In experiments on unstrained CdCl2 (R-3m), the volume is 24.94 Å³/atom (diffraction). When CdCl2 (R-3m) (+1.6% uniaxial strain parallel to [11-20]) is calculated with PBE+D4, the volume per atom is 25.5 Å^3/atom. We ran rSCAN on antifluorite Rb2Te (Fm-3m) and found that its volume per atom is 52.2 Å^3/atom. When GaAl2P3 (I-4m2) is calculated with r2SCAN, the volume per atom is 20.4 Å^3/atom. When delta-Al3Ni2 (P-3m1) (at 2 GPa) is calculated with PBE, the volume per atom is 13.7 Å^3/atom. In experiments on unstrained C (Fd-3m), the volume is 5.67 Å³/atom (303 K, diffraction). When C (Fd-3m) (-1% biaxial strain in the (001) plane) is calculated with Tersoff (force field), the volume per atom is 5.6 Å^3/atom. In the lab, Ca2ZnN2 (I4/mmm) shows a volume of 16.26 Å³/atom (diffraction). We ran PET-OMat-S (machine-learned potential) on Ca2ZnN2 (I4/mmm) and found that its volume per atom is 16.4 Å^3/atom. As measured, AlF3 (R-3c) has a volume of 10.92 Å³/atom (diffraction). When alpha-AlF3 is calculated with PET-OMat-S (machine-learned potential), the volume per atom is 11.6 Å^3/atom. In experiments on CuInO2 (R-3m), the volume is 13.60 Å³/atom (diffraction). We ran PBE on 2H-CuInO2 and found that its volume per atom is 14.3 Å^3/atom. We ran PBEsol on Ti2CGe MAX phase (P63/mmc) and found that its volume per atom is 13.0 Å^3/atom. In the lab, unstrained ZnS (F-43m) shows a volume of 19.78 Å³/atom (diffraction). When zinc-blende ZnS (+0.75% uniaxial strain parallel to [111]) is calculated with PBE+D3, the volume per atom is 19.9 Å^3/atom. We ran PET-OMAD-S (machine-learned potential) on ScInN2 (I-42d) and found that its volume per atom is 14.8 Å^3/atom. When Hf2TaC3 (P-3m1) is calculated with optB86b-vdW, the volume per atom is 11.9 Å^3/atom. We ran r2SCAN on RhPtAgAl3 (P4mm) and found that its volume per atom is 14.6 Å^3/atom. When vacancy-ordered double perovskite Rb2TeBr6 is calculated with r2SCAN+rVV10, the volume per atom is 34.1 Å^3/atom. When CuAu-ordered GaAlAs2 (P-4m2) (+1.2% biaxial strain in the (110) plane) is calculated with rev-vdW-DF2, the volume per atom is 23.6 Å^3/atom. Measurements on MgCl2 (P-3m1) find a volume of 22.68 Å³/atom (diffraction). We ran PET-OMAD-S (machine-learned potential) on MgCl2 (P42/mnm) and found that its volume per atom is 21.6 Å^3/atom. When CaAl2Si2-type BaMg2As2 (P-3m1) is calculated with LDA, the volume per atom is 25.7 Å^3/atom. We ran r2SCAN on B3 BeTe and found that its volume per atom is 22.7 Å^3/atom. When AlBPSb (P3m1) is calculated with LDA, the volume per atom is 18.9 Å^3/atom. Measurements on unstrained LaAuGe (P63mc) find a volume of 23.45 Å³/atom (diffraction). When LaAuGe (P63mc) (+0.8% uniaxial strain parallel to [0001]) is calculated with PBEsol, the volume per atom is 23.1 Å^3/atom. In experiments on AuZn (Pm-3m), the volume is 15.48 Å³/atom (diffraction). We ran SevenNet-0 (machine-learned potential) on beta′-AuZn and found that its volume per atom is 16.4 Å^3/atom. In the lab, Na (Im-3m) shows a volume of 37.71 Å³/atom (5 K, diffraction). When bcc Na is calculated with PBE, the volume per atom is 37.0 Å^3/atom. When NaBiTe2 (R-3m) is calculated with LDA, the volume per atom is 30.7 Å^3/atom. We ran PET-OMat-S (machine-learned potential) on Ti2Mg (P63/mmc) and found that its volume per atom is 18.5 Å^3/atom. We ran LDA on SiSn (P-6m2) (biaxial ε∥ = -2.4%, (0001) plane) and found that its volume per atom is 25.2 Å^3/atom. In experiments on OsSi (P213), the volume is 13.22 Å³/atom (diffraction). When OsSi (Pm-3m) is calculated with PBEsol, the volume per atom is 12.7 Å^3/atom. In experiments on unstrained SiO2 (P3221), the volume is 12.57 Å³/atom (diffraction). We ran non-SCC DFTB (tight binding) on alpha-quartz SiO2 (P3121) (biaxial ε∥ = +2%, (0001) plane) and found that its volume per atom is 12.8 Å^3/atom. We ran PET-OMAD-S (machine-learned potential) on zinc-blende GeC (F-43m) and found that its volume per atom is 11.9 Å^3/atom. When HfSiO (P4/nmm) is calculated with LDA, the volume per atom is 12.5 Å^3/atom. In experiments on Ti (P63/mmc), the volume is 17.66 Å³/atom (diffraction). When face-centered cubic Ti is calculated with GFN1-xTB (tight binding), the volume per atom is 18.4 Å^3/atom. As measured, LiPt (P-6m2) has a volume of 13.62 Å³/atom (diffraction). When LiPt (P-6m2) is calculated with PBEsol, the volume per atom is 13.5 Å^3/atom. We ran r2SCAN+D3(BJ) on NbAl2 (P6/mmm) and found that its volume per atom is 15.9 Å^3/atom.